HfTiPb2O6 in P4/mmm, tetragonal
functional: DFT (PBEsol)
hole mass (harmonic mean over directions): 0.431 m_e

GaTe in R3m
functional: PBE+D3(BJ)
lowest optical phonon at the zone centre (negative if imaginary): 44.57 cm⁻¹

CaCO3 in Ama2, orthorhombic, under 2.5 GPa pressure
functional: DFT (PBE)
remark: without LO-TO splitting
top optical phonon: 1531 cm-1
measured: CaCO3 (Pnma) at ambient pressure: highest zone-centre phonon = 1575 cm⁻¹ (298 K, Raman spectroscopy)

Al2GaN3 in I-4m2, tetragonal
functional: HSE06@PBE
calculated band gap: 4.53 eV
measured: Al2GaN3 (alloy, P63mc): band gap = 4.87 eV (film, optical transmittance and reflectance)

In3Au2Pd in Cmmm, orthorhombic, -2% (100) biaxial strain
functional: PET-OMAD-S (machine-learned potential)
remark: doubtful: it relaxed to a cell whose proportions differ from the given one's by over 8%
energy relative to the unstrained cell: 5.791 meV/atom
mean in-plane stress, positive in tension: -2.365 GPa

trigonal Te in P3121, trigonal, +2.4% uniaxial strain parallel to [1-100]
functional: DFT (LDA)
lowest optical phonon at the zone centre (negative if imaginary): 78.08 cm⁻¹

TiSi5C6 in P3m1, trigonal
functional: DFT (PBE)
calculated band gap: 0.93 eV

ordered Sc0.75Al0.25N in Pm, monoclinic, -3% (010) biaxial strain
functional: DFT (PBE)
energy relative to the unstrained cell: 13.22 meV/atom
mean in-plane stress, positive in tension: -5.268 GPa